DFT results

Task: estimate the DFT (PBE) result for a (10-10) film of Zn (about 12 Å thick, with Ga for the outermost Zn).
Answer: vacuum work function 3.92 eV

Task: estimate the PBE+rVV10L result for stephanite (Ag5S4Sb) (remark: doubtful: it includes the strain energy of another functional's geometry).
Answer: E_form -0.13 eV/atom

Q: What does rev-vdW-DF2 give for As2Nb3P4Ta3 (space group Cm)?
A: The density of electronic states g(E) within roughly 0.4 eV on either side of the Fermi level is 0.247 states/eV per atom.

Task: estimate the DFT (PBEsol) result for the (10-10) surface of AuCuSb2 (space group P-3m1) (15.1 Å film).
Answer: computed electronic band gap 0.00 eV

Task: estimate the DFT (PBEsol) result for Pb substituting for Sb in MnPtSb (space group F-43m) (1 in 8).
Answer: density of electronic states g(E) within roughly 0.4 eV on either side of the Fermi level 0.342 states/eV per atom, DOS spin polarization near EF 49.21 %, total spin magnetic moment of the cell 31.68 μ_B and maximum spin magnetic moment on a single atom 3.776 μ_B

Q: What does PBEsol+U give for the (100) surface of hafnium titanate (HfTiO4) (space group I-4m2) (3.9 Å thick film)?
A: The E_vac − E_CBM is 3.40 eV.

Q: What does PET-OMat-S (machine-learned potential) give for a SSeSn(110) slab (space group I41md) (5.3 Å thick film)?
A: The surface formation energy is 0.22 J/m².

Task: estimate the DFT (PBE) result for NbTiN2 (space group P4/mmm).
Answer: computed electronic band gap 0.00 eV

Q: What does DFT (r2SCAN) give for In substituting for Cd in Li2CdPd (space group Fm-3m) (12.5% In) (remark: doubtful)?
A: The density of electronic states g(E) within roughly 0.4 eV on either side of the Fermi level is 0.308 states/eV per atom.

Q: What does PET-OMat-S (machine-learned potential) give for the (100) surface of iridium platinum silicide (IrPtSi2) (space group Pmn21) (5.3 Å thick film)?
A: The surface formation energy is 1.77 J/m².

Task: estimate the rev-vdW-DF2 result for a 2D sheet of tin monoxide (SnO) (space group Pmn21) (layer number N = 1).
Answer: mean nearest-neighbour distance 2.144 Å, out-of-plane distance between the outermost atoms 2.686 Å, cell parameter a 3.385 Å and b-axis length 3.844 Å

Task: estimate the HSEsol result for mercury manganese telluride (HgMnTe2) (space group P-4m2).
Answer: maximum spin magnetic moment on a single atom 4.384 μ_B

When CrGeTe3 (R-3) is measured, a = 6.826, c = 20.531 Å (layered rhombohedral, hexagonal setting, powder XRD) and the density is 6.091 g/cm³ (trigonal, 293 K, calculated from X-ray cell).
Task: estimate the PBE+D3(BJ) result for CrGeTe3 (space group R-3).
Answer: cell parameter a 6.819 Å, c 19.74 Å, crystallographic density Dx 6.359 g/cm³, mean nearest-neighbour distance 2.590 Å and mean interlayer d-spacing 6.580 Å

Task: estimate the MEAM (force field) result for PdNi2 (space group P-3m1).
Answer: lowest zone-center optical phonon frequency (negative if imaginary) 105.8 cm-1

Q: What does DFT (PBEsol) give for Ba2O12PbSnZr4 (space group Amm2) (remark: doubtful)?
A: The reciprocal of the direction-averaged inverse hole effective mass is 1.140 m_e.

Task: estimate the r2SCAN+D3(BJ) result for MoS4Se2W2 (space group Cm).
Answer: volume per atom 18.8 Å³ per atom

Task: estimate the WC result for zinc-blende GaSb (space group F-43m).
Answer: maximum zone-centre phonon frequency ω_max of the modelled cell 221.3 cm-1

Task: estimate the DFT (PBEsol) result for MgCdZn3Se5 (space group R3m).
Answer: volume per atom 24.3 Å³ per atom

Q: What does DFT (r2SCAN) give for a 2D sheet of As3SbSe3Te3?
A: The reciprocal of the direction-averaged inverse hole effective mass is 0.319 m_e.

Task: estimate the DFT (PBE) result for tin silicide (SnSi3) (space group R3m).
Answer: computed electronic band gap 0.15 eV

Task: estimate the DFT (PBE) result for a 2D sheet of HfS2SeSnTe.
Answer: E_mix (reference: Sn2S2SeTe and Hf2S2SeTe sheets of the same type) 12.31 meV atom⁻¹

Task: estimate the DFT (PBEsol) result for the (111) surface of AuCd3 (space group Pm-3m) (7.4 Å film).
Answer: vacuum work function 4.44 eV

Q: What does PBE+D3(BJ) give for a Cd5S3SeTe(11-20) slab (space group R3m) (6.4 Å thick film)?
A: The E_vac − E_CBM is 3.97 eV.

As measured, WS2 (R3m) has an optical gap of 2.02 eV (film, 1 layer, photoluminescence band centre).
Task: estimate the HSE06@PBE result for a 2D sheet of 3R-tungsten disulfide (space group R3m) (number of layers: 2).
Answer: computed electronic band gap 1.99 eV